Benchmark for Y2Zn17 (R-3m)

Formation energy
- experiment: -533 kJ/mol, or -0.291 eV/atom (formation enthalpy, 298 K, Zn vapour pressure)
- calculated, DFT-r2SCAN: -0.283 eV/atom
- calculated, DFT-PBEsol: -0.266 eV/atom
- calculated, DFT-PBE: -0.236 eV/atom
- calculated, PET-OMat-S (machine-learned potential): -0.244 eV/atom
- calculated, AM05: -0.279 eV/atom

Lattice constant c
- experiment: 13.139 Å (single crystal, single-crystal diffraction)
- experiment: 13.141 Å (diffraction)
- calculated, DFT-PBEsol: 12.88 Å
- calculated, DFT-PBE: 13.15 Å
- calculated, DFT-r2SCAN: 12.95 Å

Lattice constant a
- experiment: 8.972 Å (diffraction)
- experiment: 8.971 Å (single crystal, single-crystal diffraction)
- calculated, DFT-PBE: 8.984 Å
- calculated, DFT-PBEsol: 8.812 Å
- calculated, DFT-r2SCAN: 8.867 Å

Volume
- experiment: 16.07 Å³/atom (diffraction)
- calculated, PET-OMat-S (machine-learned potential): 16.12 Å³/atom
- calculated, optB86b-vdW: 15.62 Å³/atom
- calculated, DFT-r2SCAN: 15.45 Å³/atom
- calculated, AM05: 14.68 Å³/atom
- calculated, DFT (LDA): 14.02 Å³/atom
- calculated, DFT-PBEsol: 15.2 Å³/atom
- calculated, BEEF-vdW: 16.44 Å³/atom
- calculated, the RPA on the volume (on r2SCAN's orbitals): 15.81 Å³/atom
- calculated, DFT-PBE: 16.12 Å³/atom
- calculated, MACE-MPA-0 (machine-learned potential): 15.99 Å³/atom